First-principles data

With GGA-PBEsol, we obtain for PtPdRhZr (Pmmm) a formation energy of -0.89 eV/atom.

With HSE, we obtain for VTa2N3 (Cm) (on the lattice of Ta2NbN3) a calculated band gap of 0.00 eV.

Calculations on Zn2ZrMg (Fm-3m) with r²SCAN yield a density of states within about 0.2 eV of the Fermi level of 0.298 states/eV per atom, a mean Fermi velocity of 5.880 10⁵ m/s, a Drude plasma energy (mean over directions) of 4.252 eV and a resistivity times mean free path, ρλ (mean over directions) of 19.00 10⁻¹⁶ Ω m².

With r²SCAN, we obtain for Cr2MnMo3V6 (Cmmm) a longitudinal speed of sound in a polycrystal of 6.506 km/s, a transverse speed of sound in a polycrystal of 3.036 km/s and an elastic Debye temperature of 430.9 K.

With GGA-PBEsol, we obtain for NbZr2Sb (Ama2) a formation energy of -0.39 eV/atom.

With GGA-PBEsol, we obtain for CdSrBaTeO6 (Cm) a mean electron effective mass of 0.36 m_e.

With HSE, we obtain for RhSi2 (Fm-3m) (remark: without LO-TO splitting) a highest zone-center phonon frequency of 291 cm-1.

Calculations on Cd7MgSSe7 (P3m1) (-0.5% biaxial strain in the (0001) plane) with GGA-PBEsol yield a volume of 27.3 Å³/atom.

With PBEsol+D3(BJ), we obtain for Ga2ZnSSe3 (P1) a formation energy of -0.64 eV/atom.

Calculations on PtBaH4 (Immm) with GGA-PBEsol yield a volume of 13.6 Å³/atom.

Calculations on AlGa2In3As6 (Pmm2) with r2SCAN+D3(BJ)-ATM yield a formation energy of -0.42 eV/atom.

With r²SCAN, we obtain for HgInPS (R3m) a volume of 25.8 Å³/atom.

Calculations on Li2Zn3 (P-3m1) with PET-MAD-S 1.6 (machine-learned potential) yield an elastic constant C11 of 43.16 GPa, an elastic constant C12 of 50.05 GPa, an elastic constant C13 of 15.88 GPa, an elastic constant C33 of 82.34 GPa and an elastic constant C44 of -0.23 GPa.

With GGA-PBEsol, we obtain for MoW4Nb (P3m1) (remark: without LO-TO splitting) a highest zone-center phonon frequency of 260 cm-1.

Calculations on Pt4AgTiCu4 (Pmmm) with BLYP yield a density of states within about 0.4 eV of the Fermi level of 0.516 states/eV per atom.

Calculations on zincblende beryllium sulphide (F-43m) (+1% biaxial strain in the (110) plane) with r²SCAN yield a lowest optical phonon at the zone centre (negative if imaginary) of 543.5 cm⁻¹.

With LDA, we obtain for BaGa2Te4 (Cccm) a formation energy of -0.76 eV/atom.

Calculations on Ni2RuY3 (P4/mmm) with HSE yield a density of states within about 0.2 eV of the Fermi level of 0.469 states/eV per atom, a shear modulus (Hill average) of 39.52 GPa, a Young's modulus (Hill average) of 104.2 GPa, an elastic constant C11 of 171.7 GPa, an elastic constant C12 of 44.59 GPa and an elastic constant C13 of 71.31 GPa.

With HSE, we obtain for Ga2Zn4ZrSc (P-6m2) (remark: doubtful: it includes the strain energy of another functional's geometry) a formation energy of -0.24 eV/atom.

With LDA, we obtain for InSbS3 (C2/m) (+1% biaxial strain in the (100) plane, other dimensions held) a calculated smallest direct gap of 1.042 eV.

Calculations on CsOsF6 (cesium hexafluoroosmate(V)) (R-3) (-3% uniaxial strain along [1-100]) with r2SCAN0 yield a net magnetic moment of 0.38 μB/atom.

With SevenNet-0 (machine-learned potential), we obtain for HgCs2Se (Fm-3m) a formation energy of -0.73 eV/atom.

Calculations on PdNi2Cr (P4/mmm) with r²SCAN yield a lowest optical phonon at the zone centre (negative if imaginary) of 169.5 cm⁻¹.

Experimentally, unstrained AgAlSe2 (I-42d) has a band gap of 2.55 eV. Calculations on AgAlSe2 (silver aluminium selenide) (P3m1) (-1.5% uniaxial strain along [1-100]) with GW (G0W0@HSE06) yield a calculated smallest direct gap of 2.319 eV.